Calculated properties

When NaAu(IO₃)₄ [P1, no. 1] is calculated with GGA-PBE, the V/N is 17.1 A^3/atom. Experiment gives it a volume of 15.52 Å³/atom (293 K, diffraction).
We ran r²SCANh on M'-YTaO4 [P2/c] and found that its net spin moment is 0.00 μ_B/atom.
When CoIBr [Pna2₁, no. 33] is calculated with a study of an altermagnet's splitting in HSE06 (with r²SCAN's k-mesh correction) (remark: from a coarse k-mesh), the average altermagnetic spin splitting (HSE06) is 0.029 eV.
We ran r²SCAN+rVV10 on Sn2(PO4)Cl [Ama2] and found that its net spin moment is 0.00 μ_B/atom.
We ran r²SCAN+U+rVV10 on molybdenum triiodide [P6₃/mcm, no. 193] and found that its net spin moment is 0.00 μ_B/atom.
When CsMnSb₂ [I4/mmm, no. 139] is calculated with r²SCAN+rVV10, the E_form is -0.38 eV atom⁻¹.
We ran r²SCAN+rVV10 on Ba₅O₄S [I4/m, no. 87] and found that its crystallographic density D_x is 5.58 g/cm^3 and its cohesive energy per atom is 5.23 eV atom⁻¹.
We ran r2SCAN meta-GGA on Pb3Nb4O13 [R3m] and found that its crystallographic density D_x is 6.66 g/cm^3, its signed distance to the hull of all other phases (positive above) is 9 meV atom⁻¹ and its cohesive energy per atom is 6.03 eV atom⁻¹.
When Hf₁₁Ge₅O₃₂ [P4̄, no. 81] is calculated with r2SCAN meta-GGA, the crystallographic density D_x is 9.17 g/cm^3, the signed distance to the hull of all other phases (positive above) is 17 meV atom⁻¹ and the cohesive energy per atom is 6.93 eV atom⁻¹.
When TiBeP [P4/nmm] is calculated with r2SCAN meta-GGA, the V/N is 12.1 A^3/atom.
We ran HSE06+D3 on α-copper indium diselenide and found that its theoretical energy band gap is 0.93 eV. Experiment gives it a band gap of 1.02 eV (chalcopyrite, 300 K).
When NpIrSi [Pnma, no. 62] is calculated with GGA-PBE, the maximum atomic magnetic moment μ_max is 3.28 μB, the spontaneous magnetization is 0.00 T, the magnitude of the spin polarisation of the Fermi-level density of states is 0.0 % and the lowest energy among non-FM spin configurations, referenced to FM is -29 meV per magnetic atom.
When YAlH₆ [R3̄m, no. 166] is calculated with r²SCAN+rVV10, the V/N is 8.4 A^3/atom.
We ran r²SCAN+rVV10 on Cs₂PdF₄ [C2/m, no. 12] and found that its G-modulus is 8 GPa and its Young modulus is 22 GPa.
We ran a test of r²SCAN+rVV10's magnetic order (no splitting calculated) on Co₂O(SO₄) [I4₁/amd, no. 141] and found that its average altermagnetic spin splitting (HSE06) is 0.000 eV.
When CsLuW2O8 [P-3m1] is calculated with HSE06 hybrid DFT, the theoretical direct gap E_g^dir is 6.43 eV and the crystallographic density D_x is 5.11 g/cm^3.
When V2RhSb3 [R-3c] is calculated with r2SCAN meta-GGA, the theoretical energy band gap is 0.00 eV.
We ran r2SCAN meta-GGA on Ir₄Pd₂P₃ [I4/mmm, no. 139] and found that its E_form is -0.51 eV atom⁻¹.
We ran r²SCAN+rVV10 on La₅SbSe₄ [I4/mmm, no. 139] (element: F) and found that its average binding energy of interstitial F is 5.34 eV atom⁻¹, its ΔV/V_0 on F insertion is 7.3 %, its fluorine uptake in atoms per formula unit is 4, its energy above competing phases after full F insertion is 83 meV atom⁻¹ and its average binding energy of inserted F is 5.34 eV.
We ran r2SCAN meta-GGA on Pt₂CuB₂ [P6₃/mmc, no. 194] and found that its V/N is 11.6 A^3/atom.
When Li₂Ni₃Al₂O₈ [P1, no. 1] is calculated with r²SCAN+U, the E_form is -2.08 eV atom⁻¹.
We ran r2SCAN meta-GGA on Ni₂V₅S₁₀ [C2/m, no. 12] and found that its crystallographic density D_x is 4.12 g/cm^3, its signed distance to the hull of all other phases (positive above) is 27 meV atom⁻¹, its cohesive energy per atom is 4.67 eV atom⁻¹ and its density of states at the Fermi level is 0.29 per eV per atom.
When LaScNi₄B₄ [C2, no. 5] is calculated with GGA-PBE, the E_form is -0.48 eV atom⁻¹.
We ran r²SCAN+rVV10 on BaSrI₃ [Cmc2₁, no. 36] and found that its E_form is -1.81 eV atom⁻¹.
When La₃Re₂N₇ [Cmmm, no. 65] is calculated with r2SCAN meta-GGA, the E_form is -0.89 eV atom⁻¹.
We ran HSE06 hybrid DFT on YAsOCl [P3̄m1, no. 164] and found that its theoretical direct gap E_g^dir is 1.96 eV.
When strontium azide [Fddd, no. 70] is calculated with the RPA on formation and cohesion (on r²SCAN's orbitals), the RPA formation energy is -0.03 eV atom⁻¹ and the atomisation energy per atom within the random phase approximation (RPA) is 4.33 eV atom⁻¹. In experiments on it, the formation enthalpy is 8.8 kJ/mol (298 K).
When Rb₂CuInI₆ [P1, no. 1] is calculated with r²SCAN+rVV10, the V/N is 38.8 A^3/atom.
When BaMn₂O₄ [Ama2, no. 40] is calculated with the learned potential PET-OMATPES, at its own relaxed structure and not DFT's, the equilibrium volume predicted by a machine-learned interatomic potential is 13.06 A^3/atom, the E_f (MLIP energies, MLIP-relaxed geometries) is -2.371 eV atom⁻¹ and the MLIP energy above competing phases (MLIP-relaxed structures) is 70 meV atom⁻¹.
We ran r2SCAN meta-GGA on NaSiBO₄ [Pca2₁, no. 29] and found that its net spin moment is 0.00 μ_B/atom.
When TlBiO₂ [R3̄m, no. 166] is calculated with r²SCAN+rVV10, the crystallographic density D_x is 10.31 g/cm^3, the signed distance to the hull of all other phases (positive above) is 154 meV atom⁻¹ and the cohesive energy per atom is 3.61 eV atom⁻¹.
We ran r2SCAN meta-GGA on BaFeO3 [R3m] and found that its r2SCAN saturation magnetization μ_0M_s is 0.27 T.